Al$_2$GaIn$_3$N$_6$ [P3m1, no. 156] by DFT (PBEsol) (remark: doubtful: the gap is so narrow that the bands may be inverted) -> hole effective mass (harmonic mean over directions) 0.280 m0
FeAl [Pm-3m], +1.2% biaxial strain in the (001) plane by DFT (PBE) -> magnetic moment per atom 0.4 μ_B/atom
orthorhombic Zn6SeSTe4 [C222] by PBE+D3(BJ) -> mean atomic volume 26 Å³ per atom
CoMnNiPd [Pmm2, no. 25], +4.5% biaxial strain in the (001) plane by DFT (PBEsol) -> lattice parameter a 2.754 Å, lattice parameter b 3.717 Å, c 5.066 Å, volumetric mass density 8.932 g/cm³, mean NN distance 2.439 Å, shortest Mn–X distance (X in the first shell) 2.402 Å
CsKHCl [P4mm], -1.2% uniaxial strain along [001] by DFT (PBEsol) -> lowest optical phonon frequency at Γ (imaginary shown as negative) 39.21 cm^-1, mean clamped-ion dielectric constant 2.655, orientationally averaged refractive index in the long-wavelength limit 1.629, optical anisotropy Δn (n$_e$ − n$_o$) -0.035
inverse perovskite Ba3PbO [Pm-3m] by PBE+D3 (remark: doubtful) -> mean atomic volume 33 Å³ per atom [measured: volume 32.54 Å³/atom (diffraction)]
ordered Hf$_{0.5}$Ti$_{0.5}$TaN$_2$ [P2/m, no. 10] by SevenNet-l3i5 (machine-learned potential) -> lowest optical phonon frequency at Γ (imaginary shown as negative) -87.21 cm^-1
Na$_3$O$_3$Sb [I-43m, no. 217] by HSE06@PBE -> calculated lowest direct band-gap energy E$_{dir}$ 4.107 eV
Fe$_2$O$_6$PbZr [R3, no. 146], +1% uniaxial strain along [0001] by DFT (PBE) -> average strain perpendicular to the loading direction -0.199 %
Au$_4$V [I4/m, no. 87] by DFT (PBEsol) (remark: not the ground state) -> magnetic moment per atom 0.4 μ_B/atom [measured: saturation moment per atom 0.2 μB (0 K, approximate value, ordered alloy)]
MoNa$_2$O$_6$Ti [P4/mmm, no. 123] by DFT (PBE) -> formation energy -2.3 eV per atom
As$_2$Ga$_3$N$_4$Sb$_3$ [Cm, no. 8], on the lattice of Ga3Al3N4As2 by DFT (PBE) -> mean NN distance 2.030 Å, mean first-shell distance ⟨R⟩ for the Sb site 2.183 Å